Crystal; Symmetry; Case; experiment; Method; Remark; Atomic volume [Å³ per atom]
Ta4NbVC3; P3m1; -; -; HISS; -; 13.1
Bi3S3SbTe3; Pm, monoclinic; uniaxial strain ε = -0.8% along [010]; -; r2SCAN+D3(BJ); -; 30.0
Al3MoY2; R-3m, rhombohedral; -; -; rMS-RPBEl; -; 20.4
Ag3RbTe2; P-3m1, trigonal; (0001) biaxial strain, ε = -0.8%; unstrained Ag3RbTe2 (C2/m): volume = 28.47 Å³/atom (diffraction); DFT (LDA); doubtful: it relaxed to a cell whose proportions differ from the given one's by over 8%; 31.0
GeMoSi3W; Amm2, orthorhombic; -; -; r2SCAN+SOC; -; 13.8
AgGa2Zr; P4/mmm, tetragonal; pressure: 4.5 GPa; -; hybrid DFT (HSE06); -; 17.0
CoCuGa2; I-4m2, tetragonal; -; -; DFT (PBEsol); -; 12.3
Ag2S4SiZn; I-4, tetragonal; -; -; DFT (r2SCAN); -; 20.8
Al6Co4NbTa; I4/mmm, tetragonal; (100) biaxial strain, ε = -1%; -; DFT (PBEsol); -; 12.8
D022-GaMn3; I4/mmm, tetragonal; uniaxial strain ε = +2% along [001]; -; r2SCAN+rVV10; -; 13.2
AsNaSn; P6_3mc, hexagonal; -; -; PBEsol+D3(BJ); -; 25.8
C2Ti3; C2/m, monoclinic; -; -; DFT (r2SCAN); -; 12.1
CdSeTeZn; R3m, rhombohedral; -; -; Stillinger-Weber (force field); -; 28.1
AlB; R3m, rhombohedral; -; -; PET-OMat-S (machine-learned potential); -; 11.3
GeSi7; P-4m2, tetragonal; uniaxial strain ε = -3% along [001]; -; GFN1-xTB (tight binding); -; 22.0
Ga4SeTe3; Pm, monoclinic; -; -; r2SCAN+D3(BJ); -; 28.9